Q: What does PBE give for fcc gold?
A: The volume per atom is 17.9 Å^3/atom.
Measurements on it find a volume of 16.88 Å³/atom (293 K, diffraction).

Q: What does PET-OMat-S+D3(BJ) (machine-learned potential) give for Mg3SSeTe (P3m1, No. 156)?
A: The frequency of the lowest Γ-point optical mode (negative values denote imaginary frequencies) is 23.10 cm-1.

Q: What does PBE give for ZrNbN2 (P-6m2, No. 187)?
A: The a is 3.070 Å, the unit cell dimension c is 5.571 Å, the calculated density is 7.746 g/cm3, the average nearest-neighbour interatomic distance is 2.237 Å, the shortest center-to-vertex distance in the Nb coordination polyhedron is 2.218 Å and the longest Nb–neighbour distance in the first coordination sphere is 2.218 Å.

Task: estimate the PBE+D3(BJ) result for wurtzite indium phosphide.
Answer: calculated Eg^dir 0.607 eV
In the lab, InP (P63mc) shows a band gap of 1.42 eV (nanostructure, 300 K, photoluminescence).

Q: What does rev-vdW-DF2 give for ThIr2Si2 (P4/nmm, No. 129) (+1.5% biaxial strain in the (001) plane)?
A: The DOS near EF (about ±0.2 eV) is 0.510 states/eV per atom.

Q: What does PBE give for GeSiO4 (P21, No. 4) (-2.4% biaxial strain in the (100) plane)?
A: The volume per atom is 14.7 Å^3/atom.

Q: What does PET-OMat-S (machine-learned potential) give for VTaNb2N4 (P-6m2, No. 187) (P-6m2 order with 9% unlike pairs)?
A: The B0 is 318 GPa.

Q: What does PBEsol give for Y3InN4 (Pmmm)?
A: The volume per atom is 13.9 Å^3/atom.

Task: estimate the r2SCAN+SOC result for an ultrathin sheet of GaSbSe3 (remark: doubtful).
Answer: ionization potential 5.03 eV

Task: estimate the PBEsol result for Hf3O (P312, No. 149) (on the lattice of Ti3O).
Answer: DOS near EF (about ±0.4 eV) 0.395 states/eV per atom

Task: estimate the PBEsol result for an ultrathin sheet of arsenic triiodide (+2% biaxial strain in its plane).
Answer: ionization potential 6.25 eV

Task: estimate the PBE result for Co2Ni2SiGe (P3m1).
Answer: heat of formation -0.31 eV/atom

Task: estimate the PBE result for Pt2Si3 (P63/mmc, No. 194) (-1.5% biaxial strain in the (0001) plane) (remark: without LO-TO splitting).
Answer: highest phonon wavenumber at q = 0 (without LO–TO splitting) 348 cm-1

Task: estimate the LDA result for SiGe (P3m1, No. 156) (+1.2% biaxial strain in the (0001) plane).
Answer: energy relative to the unstrained structure 3.455 meV per atom and direction-averaged in-plane stress σip (positive for tension) 2.321 GPa

Q: What does PBE+D3(BJ) give for Li4SnSiAs4 (Amm2, No. 38)?
A: The calculated Eg is 0.00 eV.

Task: estimate the HSE06@PBE result for InAlPAs (P3m1, No. 156) (-0.8% biaxial strain in the (0001) plane).
Answer: calculated Eg^dir 1.298 eV